At the HSE06 level, ordered Ge$_{0.25}$Si$_{0.75}$ (R3m) (+3% biaxial strain in (0001), no Poisson relaxation) shows a calculated band gap of 1.1 eV.
At the PBEsol level, ScNbSn$_{4}$ (F222) shows a calculated band gap of 0.0 eV.
At the PBEsol+D3(BJ) level, a sheet of GeS (-0.5% biaxial strain in its plane) (remark: doubtful: it relaxed to a cell whose proportions differ from the given one's by over 8%) shows a calculated band gap of 1.3 eV.
At the HSE06@PBE level, tetragonal CsAuI$_{3}$ (I4/mmm) shows a calculated band gap of 1.1 eV. Measurements on it find a band gap of 1.06 eV (powder, optical absorption edge).
At the HSE06@PBE level, In$_{2}$AlN$_{3}$ (P3m1) ((10$\bar{1}$0) biaxial strain, ε = +1%) shows a calculated band gap of 1.0 eV.
According to PBEsol, CsKPtF$_{6}$ (F$\bar{4}$3m) has a calculated band gap of 2.8 eV.
According to optB88-vdW, elpasolite Rb$_{2}$KScF$_{6}$ (Fm$\bar{3}$m) has a calculated band gap of 6.6 eV.
According to HSE06+D3(BJ), LiBiGe$_{2}$O$_{6}$ (P4/mmm) (P = 12 GPa) has a calculated band gap of 3.0 eV.
At the PBE level, Nb$_{2}$CoCuSn$_{2}$ (P3m1) (ε_[1$\bar{1}$00] = +3%, uniaxial) shows a calculated band gap of 0.0 eV.
At the HSE06 level, Y$_{3}$ScIn$_{4}$B$_{4}$N$_{12}$ (P3m1) shows a calculated band gap of 1.2 eV.
At the LDA level, Ge$_{3}$C$_{2}$ (Imm2) shows a calculated band gap of 0.0 eV.
At the PBE level, a two-dimensional (2D) nanosheet of ordered MoS$_{1.5}$Se$_{0.5}$ (uniaxial strain of +0.75% parallel to the shortest primitive vector) shows a calculated band gap of 1.6 eV.
At the HSE06@PBE level, ordered Ga$_{0.5}$Al$_{0.5}$N (P3m1) ((0001) biaxial strain, ε = -2.4%) shows a calculated band gap of 4.1 eV.
At the GW (G0W0@PBE) level, FeAsCl (Pmn2$_{1}$) (P = 5 GPa) shows a calculated band gap of 0.5 eV.
At the PW91 level, Na$_{3}$Li$_{3}$CdBr$_{8}$ (C2/m) ((100) biaxial strain, ε = +1.5%) shows a calculated band gap of 3.6 eV.
According to PBEsol0, cubic SrTiO$_{3}$ (Pm$\bar{3}$m) has a calculated band gap of 3.9 eV. When it is measured, the band gap is 3.2 eV (cubic perovskite).
According to HSE06, ordered Cd$_{2}$MnSe$_{1.5}$Te$_{1.5}$ (Pm) ((001) biaxial strain, ε = -1.2%) has a calculated band gap of 1.3 eV.
According to vdW-DF-cx, Pd$_{4}$Au$_{3}$Ag$_{2}$In$_{3}$ (P$\bar{3}$m1) (P = 9 GPa) has a calculated band gap of 0.0 eV.
According to LDA, ordered NaGa$_{0.5}$Al$_{0.5}$O$_{2}$ (C2/m) has a calculated band gap of 3.8 eV.
According to GLLB-SC, ordered AlP$_{0.25}$As$_{0.75}$ (Cm) ((001) biaxial strain, ε = -1.5%) has a calculated band gap of 2.7 eV.
At the WC level, L10 AuAg (P4/mmm) shows a calculated band gap of 0.0 eV.
According to PBE, a two-dimensional (2D) nanosheet of AsSbSe$_{3}$ has a calculated band gap of 0.7 eV.
At the HSE06 level, a two-dimensional (2D) nanosheet of TiSn$_{2}$Se$_{6}$ (uniaxial strain of +1.5% parallel to the shortest primitive vector) shows a calculated band gap of 0.7 eV.
According to optB88-vdW, ZrFe$_{6}$Ge$_{6}$ (P6/mmm) has a calculated band gap of 0.0 eV.
At the PBEsol level, PdAuPb$_{4}$ (I422) ((001) biaxial strain, ε = -2.4%) shows a calculated band gap of 0.0 eV.
At the GW (G0W0@PBE) level, α-CaF$_{2}$ (ε_[001] = +1%, uniaxial) shows a calculated band gap of 10.6 eV. In experiments on unstrained CaF2 (Fm-3m), the band gap is 12.1 eV (bulk).
At the HSE06@PBE level, LiInBr$_{2}$ (P4/mmm) shows a calculated band gap of 1.7 eV.
At the HSE06@PBE level, ZnGeO$_{2}$ (Cmc2$_{1}$) (P = 4.5 GPa) (remark: doubtful: the step to a band edge, which was taken from another method's bands, may not hold here) shows a calculated band gap of 2.6 eV.
At the HSE06 level, K2AuSbCl6 (Fm-3m) shows a calculated band gap of 0.9 eV.
At the SCAN level, AuSbSSe (Amm2) shows a calculated band gap of 0.0 eV.
According to HSEsol, NaHHf$_{2}$O$_{5}$ (Cm) has a calculated band gap of 4.4 eV.
At the PBE+D3 level, trigonal Te (P3$_{1}$21) (uniaxial strain ∥ [1$\bar{1}$00]: +3%, transverse dimensions constant) (remark: doubtful: the gap is so narrow that the bands may be crossed or inverted) shows a calculated band gap of 0.1 eV. Experiment gives unstrained Te (P3221) a band gap of 0.33 eV.